{"formula": "cubic LiScPtGe", "sg": "F-43m, no. 216", "xc": "r²SCAN+D3(BJ)", "computed largest eigenvalue gap in the neighborhood of the Fermi level [eV]": 1.228, "computed energy separation between the highest filled and lowest empty states [eV]": 1.228}
{"formula": "rhombohedral Hf3TiTe8", "sg": "R-3m, no. 166", "xc": "rev-vdW-DF2", "remark": "without LO-TO splitting", "highest phonon wavenumber at q = 0 (without LO–TO splitting) [cm⁻¹]": 210}
{"formula": "Heusler ScPd2Sn", "sg": "Fm-3m", "case": "(110) surface, 4.6 Å film", "xc": "optB88-vdW", "near-Fermi-level density of states (DOS, window half-width ≈ 0.2 eV) [states/eV per atom]": 0.638}
{"formula": "C15 TaCr2", "case": "Cd atom occupying a Ta lattice site (Cd_{Ta}), 1 in 8", "xc": "GAM", "near-Fermi-level density of states (DOS, window half-width ≈ 0.4 eV) [states/eV per atom]": 0.879}
{"formula": "sillimanite (Al2SiO5)", "sg": "Pnma, no. 62", "case": "Cr atom occupying an Al lattice site (Cr_{Al}) (6-fold site), 1 in 8", "xc": "PBEsol+SOC", "net magnetic moment of the simulation cell (spin only) [Bohr magnetons]": 2.998, "maximum local spin moment [Bohr magnetons]": 2.781, "largest orbital moment magnitude on any atom [Bohr magnetons]": 0.036}
{"formula": "tetragonal CaRuBN", "sg": "P4/nmm, no. 129", "xc": "r2SCAN", "near-Fermi-level density of states (DOS, window half-width ≈ 0.4 eV) [states/eV per atom]": 0.476}
{"formula": "Ba2NF", "sg": "R-3m", "xc": "LDA", "remark": "doubtful: it includes the strain energy of another functional's geometry", "E_f [eV atom⁻¹]": -2.23}
{"formula": "rhombohedral Na2SrSnI6", "sg": "R3, no. 146", "case": "Te atom occupying an I lattice site (Te_{I}) (site 1 of 2), 1 in 18", "xc": "HSE06", "computed largest eigenvalue gap in the neighborhood of the Fermi level [eV]": 2.499, "computed energy separation between the highest filled and lowest empty states [eV]": 0.840, "net magnetic moment of the simulation cell (spin only) [Bohr magnetons]": 1, "maximum local spin moment [Bohr magnetons]": 0.315}
{"formula": "cubic CoPt3", "sg": "Pm-3m, no. 221", "case": "Ta atom occupying a Co lattice site (Ta_{Co}), 1 in 8", "xc": "HSE06", "near-Fermi-level density of states (DOS, window half-width ≈ 0.4 eV) [states/eV per atom]": 0.529, "electron spin polarization in an energy window around E_F [%]": -1.12, "maximum local spin moment [Bohr magnetons]": 2.540}
{"formula": "monoclinic LaTl5S4", "sg": "C2/m, no. 12", "case": "(100) slab, 16.6 Å film", "xc": "r2SCAN", "specific surface energy [J/m^2]": 0.09}
{"formula": "rhombohedral NaIn2BiI6", "sg": "R3, no. 146", "xc": "LDA", "computed largest eigenvalue gap in the neighborhood of the Fermi level [eV]": 1.848, "computed energy separation between the highest filled and lowest empty states [eV]": 1.848}
{"formula": "monoclinic Sr2Ag2Ge", "sg": "C2/c, no. 15", "xc": "OFR2", "remark": "doubtful: it includes the strain energy of another functional's geometry", "E_f [eV atom⁻¹]": -0.36}
{"formula": "rhombohedral YNi4GaAl2", "sg": "R-3m, no. 166", "case": "(11-20) slab, 10.0 Å film", "xc": "optPBE-vdW", "remark": "doubtful: it includes the strain energy of another functional's geometry", "specific surface energy [J/m^2]": 1.57}
{"formula": "orthorhombic Sr2GeO4", "sg": "Fddd, no. 70", "case": "Si atom occupying a Ge lattice site (Si_{Ge}), 1 in 4", "xc": "r2SCAN", "length of lattice vector a [Å]": 6.535, "lattice parameter b [Å]": 10.39, "cell parameter along the c axis [Å]": 13.03, "doped-site bond distance d_avg, averaged over the 4 nearest neighbours [Å]": 1.648, "change in average atomic volume [%]": -1.438}
{"formula": "tetragonal La2BiSbTe2", "sg": "P-4m2, no. 115", "case": "neutral Te self-interstitial (Te_{i}), 24-atom cell", "xc": "HSE06", "computed energy separation between the highest filled and lowest empty states [eV]": 0.000}
{"formula": "SrAgZnSi2", "sg": "I-4m2", "case": "(100) surface, 4.3 Å film", "xc": "HSE03", "computed band gap [eV]": 0.00}
{"formula": "tetragonal MgSc5Pt4", "sg": "P4/mmm, no. 123", "xc": "r2SCAN", "near-Fermi-level density of states (DOS, window half-width ≈ 0.4 eV) [states/eV per atom]": 0.668}
{"formula": "RbGaPH", "sg": "P3m1", "case": "(11-20) surface, 7.9 Å film", "xc": "PBEsol", "CBM depth below vacuum [eV]": 2.09}
{"formula": "V7Co6", "sg": "R-3m", "xc": "PBEsol", "E_f [eV atom⁻¹]": -0.22}
{"formula": "monoclinic RhTeBr", "sg": "P21/m, no. 11", "case": "sheet, 1 layer", "xc": "HSE06+D3", "CBM depth below vacuum [eV]": 5.17}
{"formula": "tetragonal U3Si", "xc": "PBEsol", "E_f [eV atom⁻¹]": -0.24, "experimental value": "formation enthalpy -100 kJ/mol, or -0.27 eV/atom (fluorine bomb calorimetry)"}
{"formula": "monoclinic Fe4Co4Si3Ge", "sg": "Pm, no. 6", "xc": "PBEsol", "E_f [eV atom⁻¹]": -0.38}
{"formula": "orthorhombic K4Ag2SbBi", "sg": "Amm2, no. 38", "xc": "N12", "conduction-band effective mass [m0]": 0.19}
{"formula": "orthorhombic Y3RhPd2In2Sn", "sg": "Amm2, no. 38", "case": "(010) slab, 19.7 Å film", "xc": "r2SCAN", "computed band gap [eV]": 0.00}